Calculated properties

## tetragonal SrTiO3 (space group I4/mcm), (110) biaxial strain, ε = +1.5%
HSE06 results
cell parameter a: 5.526 Å
unit-cell parameter c: 7.917 Å
calculated density: 5.042 g/cm^3
average nearest-neighbor distance ⟨d_NN⟩: 2.106 Å
shortest O–X distance (X in the first shell): 1.932 Å
longest O–X distance (X = first-shell neighbor): 1.979 Å
observed: unstrained SrTiO3 (I4/mcm): a = 5.507, c = 7.796 Å (50 K); unstrained SrTiO3 (Pm-3m): density = 5.1 g/cm³ (synthetic, specific gravity)

## rhombohedral Ti2NbCo6Ni3 (space group R3m), (11-20) biaxial strain, ε = +0.5%
r²SCAN results
cell parameter a: 5.089 Å
unit-cell parameter c: 18.53 Å
calculated density: 8.647 g/cm^3
average nearest-neighbor distance ⟨d_NN⟩: 2.444 Å
shortest Ti–X distance (X in the first shell): 2.484 Å
longest Ti–X distance (X = first-shell neighbor): 2.616 Å

## rock-salt ZnSe
r²SCAN results
cell parameter a: 5.317 Å
calculated density: 6.380 g/cm^3
average nearest-neighbor distance ⟨d_NN⟩: 2.658 Å
minimum nearest-neighbour distance for Zn: 2.658 Å
observed: ZnSe (zincblende, F-43m): density = 5.27 g/cm³

## monoclinic Si (space group C2/m)
r²SCAN results
cell parameter a: 13.83 Å
cell length b: 3.846 Å
unit-cell parameter c: 6.333 Å
calculated density: 2.231 g/cm^3
average nearest-neighbor distance ⟨d_NN⟩: 2.338 Å
conventional unit-cell parameter β: 96.79 deg
observed: Si (Fd-3m): density = 2329 kg/m³ (293 K)

## trigonal Au2In2Sb (space group P-3m1)
r²SCAN results
cell parameter a: 4.455 Å
unit-cell parameter c: 7.017 Å
calculated density: 10.26 g/cm^3
average nearest-neighbor distance ⟨d_NN⟩: 2.813 Å

## trigonal Y3Zn2Ga (space group P-3m1), (0001) biaxial strain, ε = +2.4%
r²SCAN results
cell parameter a: 5.163 Å
unit-cell parameter c: 6.128 Å
calculated density: 5.484 g/cm^3
average nearest-neighbor distance ⟨d_NN⟩: 3.016 Å
shortest Y–X distance (X in the first shell): 2.993 Å
longest Y–X distance (X = first-shell neighbor): 3.620 Å

## BaAl4 (space group I4/mmm), -0.75% biaxial strain in the (001) plane
r²SCAN results
cell parameter a: 4.525 Å
unit-cell parameter c: 11.38 Å
calculated density: 3.495 g/cm^3
average nearest-neighbor distance ⟨d_NN⟩: 2.862 Å
shortest Ba–X distance (X in the first shell): 3.475 Å
longest Ba–X distance (X = first-shell neighbor): 3.635 Å
observed: unstrained BaAl4 (BaAl4 type, I4/mmm): a = 4.566 Å; unstrained BaAl4 (I4/mmm): density = 3.54 g/cm³ (X-ray density)

## trigonal V2Pt3S4Se6 (space group P3m1), (0001) biaxial strain, ε = +0.75%
r2SCAN+D3(BJ) results
cell parameter a: 3.610 Å
unit-cell parameter c: 26.63 Å
calculated density: 7.122 g/cm^3
average nearest-neighbor distance ⟨d_NN⟩: 2.459 Å
shortest Pt–X distance (X in the first shell): 2.410 Å
longest Pt–X distance (X = first-shell neighbor): 2.493 Å

## monoclinic CaCoS2O8 (space group C2/m), ↑↑ spin arrangement
PBEsol results
cell parameter a: 7.978 Å
cell length b: 5.236 Å
unit-cell parameter c: 7.020 Å
calculated density: 3.302 g/cm^3
average nearest-neighbor distance ⟨d_NN⟩: 1.595 Å

## rhombohedral Tl3AsSe3 (space group R3m)
PBEsol results
cell parameter a: 9.785 Å
unit-cell parameter c: 7.052 Å
calculated density: 7.880 g/cm^3
average nearest-neighbor distance ⟨d_NN⟩: 2.719 Å
shortest Se–X distance (X in the first shell): 2.415 Å
longest Se–X distance (X = first-shell neighbor): 2.415 Å
observed: a = 9.8, c = 7.08 Å, density = 7.83 g/cm³

## monoclinic Sr3Ca3SeTeS4 (space group C2)
HSE06 results
cell parameter a: 7.390 Å
cell length b: 12.80 Å
unit-cell parameter c: 14.13 Å
calculated density: 3.624 g/cm^3
average nearest-neighbor distance ⟨d_NN⟩: 2.918 Å
conventional unit-cell parameter β: 100.1 deg

## trigonal Hf2SnSSe5 (space group P3m1), (0001) biaxial strain, ε = +1%
HSE06+D3 results
cell parameter a: 3.779 Å
unit-cell parameter c: 18.84 Å
calculated density: 6.436 g/cm^3
average nearest-neighbor distance ⟨d_NN⟩: 2.652 Å
shortest Se–X distance (X in the first shell): 2.669 Å
longest Se–X distance (X = first-shell neighbor): 2.689 Å

## tetragonal Al2Y3 (space group P4/mmm), under 6 GPa
r²SCAN results
cell parameter a: 3.502 Å
unit-cell parameter c: 19.01 Å
calculated density: 4.566 g/cm^3
average nearest-neighbor distance ⟨d_NN⟩: 3.084 Å
mean distance d_avg of the 8 nearest atoms from the Al site: 3.044 Å
observed: Al2Y3 (phase not stated) at ambient pressure: density = 4.101 g/cm³ (X-ray density)

## triclinic C13H12N2O2 (space group P-1), under 2 GPa
rVV10 results
cell parameter a: 6.129 Å
cell length b: 8.237 Å
unit-cell parameter c: 10.63 Å
calculated density: 1.603 g/cm^3
average nearest-neighbor distance ⟨d_NN⟩: 1.157 Å
shortest H–X distance (X in the first shell): 1.086 Å
observed: C13H12N2O2 (P-1): a = 6.737, b = 9.515, c = 10.495 Å (single crystal, 298 K, single-crystal X-ray diffraction, on the paper's own axes)

## rhombohedral Sr2PtAl (space group R3m), (0001) biaxial strain, ε = +2.4%
r²SCAN results
cell parameter a: 4.439 Å
unit-cell parameter c: 24.58 Å
calculated density: 4.718 g/cm^3
average nearest-neighbor distance ⟨d_NN⟩: 2.934 Å
shortest Al–X distance (X in the first shell): 2.563 Å
longest Al–X distance (X = first-shell neighbor): 2.563 Å

## tetragonal Ba2CuO2F2 (space group I4/mmm), under 4 GPa
r²SCAN results
cell parameter a: 3.868 Å
unit-cell parameter c: 14.35 Å
calculated density: 6.316 g/cm^3
average nearest-neighbor distance ⟨d_NN⟩: 2.347 Å
shortest Cu–X distance (X in the first shell): 1.934 Å
longest Cu–X distance (X = first-shell neighbor): 1.934 Å

## D019 MoCo3 (space group P63/mmc), +1% biaxial strain in the (0001) plane
PBEsol results
cell parameter a: 5.090 Å
unit-cell parameter c: 4.005 Å
calculated density: 10.08 g/cm^3
average nearest-neighbor distance ⟨d_NN⟩: 2.471 Å
shortest Mo–X distance (X in the first shell): 2.510 Å
longest Mo–X distance (X = first-shell neighbor): 2.545 Å
observed: unstrained MoCo3 (P63/mmc): a = 5.125, c = 4.112 Å (diffraction)

## trigonal In2Ga2PSb3 (space group P3m1), under 2 GPa
r²SCAN results
cell parameter a: 4.303 Å
unit-cell parameter c: 14.32 Å
calculated density: 5.534 g/cm^3
average nearest-neighbor distance ⟨d_NN⟩: 2.621 Å
shortest Ga–X distance (X in the first shell): 2.559 Å
longest Ga–X distance (X = first-shell neighbor): 2.650 Å

## tetragonal TaMoN (space group P4/nmm)
r²SCAN results
cell parameter a: 3.081 Å
unit-cell parameter c: 7.830 Å
calculated density: 13.00 g/cm^3
average nearest-neighbor distance ⟨d_NN⟩: 2.196 Å
shortest N–X distance (X in the first shell): 2.191 Å
longest N–X distance (X = first-shell neighbor): 2.269 Å
observed: a = 3.081, c = 7.8 Å (diffraction)

## A15 Mo3Pt, under 5 GPa
r²SCAN results
cell parameter a: 4.962 Å
calculated density: 13.13 g/cm^3
average nearest-neighbor distance ⟨d_NN⟩: 2.554 Å
shortest Pt–X distance (X in the first shell): 2.774 Å
longest Pt–X distance (X = first-shell neighbor): 2.774 Å
ΔV/V_0: -1.695 %
observed: Mo3Pt (Pm-3n) at ambient pressure: a = 4.987 Å (diffraction)

## tetragonal Li3SbS4 (space group I4/mmm), under 1.5 GPa
r²SCAN results
cell parameter a: 5.179 Å
unit-cell parameter c: 10.21 Å
calculated density: 3.285 g/cm^3
average nearest-neighbor distance ⟨d_NN⟩: 2.499 Å
shortest Li–X distance (X in the first shell): 2.551 Å
longest Li–X distance (X = first-shell neighbor): 2.703 Å

## monoclinic AsSe (space group C2/c), under 3 GPa
r2SCAN+D3(BJ) results
cell parameter a: 9.953 Å
cell length b: 8.703 Å
unit-cell parameter c: 9.067 Å
calculated density: 5.371 g/cm^3
average nearest-neighbor distance ⟨d_NN⟩: 2.378 Å
mean distance d_avg of the 2 nearest atoms from the Se site: 2.381 Å
observed: AsSe (monoclinic, P21/c) at ambient pressure: density = 4.811 g/cm³

## CuMoO4-III (space group P-1), (001) biaxial strain, ε = -1%
r²SCAN results
cell parameter a: 4.685 Å
cell length b: 4.818 Å
unit-cell parameter c: 5.914 Å
calculated density: 5.625 g/cm^3
average nearest-neighbor distance ⟨d_NN⟩: 1.836 Å
shortest Cu–X distance (X in the first shell): 1.923 Å
observed: CuMoO4 (P-1): a = 4.737, b = 4.872, c = 5.864 Å (crystal structure determination, on the paper's own axes)

## monoclinic C6I6 (space group P2_1/c), (001) biaxial strain, ε = -2.25%
HSE06+D3 results
cell parameter a: 8.723 Å
cell length b: 4.397 Å
unit-cell parameter c: 18.13 Å
calculated density: 4.418 g/cm^3
average nearest-neighbor distance ⟨d_NN⟩: 1.745 Å
shortest I–X distance (X in the first shell): 2.087 Å
observed: C6I6 (P21/c): a = 8.87, b = 4.29 Å (on the paper's own axes)